Computed values

compound, symmetry, system, functional, remark, result, expt.
Cd3Hg3S2Te4, Pm, "neutral Cd vacancy (next to 4 Te), 24-atom cell, from the pure elements", r2SCAN meta-GGA, doubtful, formation energy 2.28 eV, -
Cs3Bi3S3TeSe2, Cm, -, HSE06 hybrid DFT, -, Debye characteristic temperature from elastic data 178.1 K, -
Ir2ZnAl, Fm-3m, "(110) slab, 10.6 Å film", r2SCAN-L, doubtful, D(E) averaged from about 0.2 eV below to about 0.2 eV above EF 0.468 states/eV per atom, -
Pb2STe, Pmc21, -, MS0, -, calculated max. energy gap near EF 0.379 eV; calculated HOMO-LUMO gap 0.379 eV, -
Y2ZnGa3, P3m1, "(11-20) slab, 6.5 Å film", HSE06 hybrid DFT, doubtful: it includes the strain energy of another functional's geometry, surface energy γ 1.25 J m⁻², -
Mg2ZnSb2, P3m1, "neutral Zn vacancy, 45-atom cell, from the pure elements", DFT (PBEsol), -, formation energy 0.64 eV, -
Mn3Fe6Si2Ge, Immm, -, DFT (PBEsol), -, crystal density 8.137 g/cm³; avg. NN distance rNN 2.382 angstrom; a-axis length 3.921 angstrom; lattice constant b 5.564 angstrom; lattice parameter c 11.76 angstrom; average bond length from Si to its 8 closest atoms 2.388 angstrom, -
wolframite NiWO4, -, -, r2SCAN meta-GGA, not the ground state, calculated max. energy gap near EF 1.515 eV; calculated HOMO-LUMO gap 1.515 eV, "optical gap = 3.0 eV (from a Tauc plot that assumes an indirect gap, at room temperature, by optical absorption, on a platelet of compacted powder)"